First-principles data

When Ni (Fm-3m) is measured, the C44 is 118.5 GPa (single crystal, magnetically saturated).
Task: estimate the r2SCAN+rVV10 result for nickel (Ni).
Answer: elastic constant C33 322 GPa, elastic constant C44 154 GPa and elastic constant C66 154 GPa

As measured, HgSe (F-43m) has a C44 of 22.7 GPa (ultrasonic wave velocities).
Task: estimate the PBE+D3 result for tiemannite (mercury(II) selenide).
Answer: elastic constant C33 56.7 GPa, elastic constant C44 19.8 GPa and elastic constant C66 19.8 GPa

Q: What does rVV10 give for ErPdBi [F-43m]?
A: The elastic constant C33 is 121 GPa, the elastic constant C44 is 36.6 GPa and the elastic constant C66 is 36.6 GPa.

Task: estimate the revPBE result for scheelite-type barium molybdate(VI).
Answer: elastic constant C33 66.8 GPa, elastic constant C44 21.2 GPa and elastic constant C66 21.7 GPa